First-principles data

compound, space group, case, theory, remark, result, measured
CoNi2Si6, P-3m1, +4.5% shear strain between [1-100] and [0001], DFT-r2SCAN, -, theoretical energy gap 0.00 eV, -
potassium lithium telluride KLiTe, P4/nmm, "ε_biax = +3% in the (001) plane, all other strains zero", DFT (LDA), -, total energy per atom referenced to zero strain 7.143 meV atom⁻¹; average in-plane stress (tensile positive) 1.511 GPa, -
Pt6GeSi2, P-6, -, rev-vdW-DF2, -, density of states within about 0.2 eV of the Fermi energy 0.207 states/eV per atom, -
TiSiC2, P63mc, +2% biaxial strain in the (0001) plane, DFT-PBE, -, lowest zone-center optical phonon frequency (negative if imaginary) 112.8 cm^-1, -
indium gallium antimonide In2GaSb3, I-4m2, -, DFT-PBE, -, volume 34.8 Å³ per atom, -
yttrium ruthenium tin silicide YRu3SnSi, P-6m2, -, DFT-PBE, -, magnetic moment per atom 0.09 μB per atom, -
barium aluminum zirconium oxide BaAl2ZrO6, R32, at 6 GPa, PET-OMAD-S (machine-learned potential), -, lowest zone-center optical phonon frequency (negative if imaginary) -255.6 cm^-1, -
tungsten molybdenum selenide W3MoSe8, Imm2, -1% equibiaxial strain in (001), optB88-vdW, -, theoretical energy gap 0.78 eV, -
Pt-Pd-Mn compound PtPdMn2, C2/m, -, SevenNet-0 (machine-learned potential), not the ground state; without LO-TO splitting, highest phonon wavenumber at q = 0 (without LO–TO splitting) 272 cm^-1, -
layered hexagonal AlN, P63/mmc, -, DFT-PBEsol, doubtful, ε(0) 21.0, "AlN (wurtzite, P63mc): static permittivity = 8.8"
wolframite-type MgWO4, P2/c, +1.6% biaxial strain in the (100) plane, PET-OMat-S+D3(BJ) (machine-learned potential), -, total energy per atom referenced to zero strain 4.430 meV atom⁻¹; average in-plane stress (tensile positive) 3.925 GPa, -
delafossite AgInO2, R-3m, -, DFT-PBE, -, volume 15.6 Å³ per atom, volume = 14.63 Å³/atom (diffraction)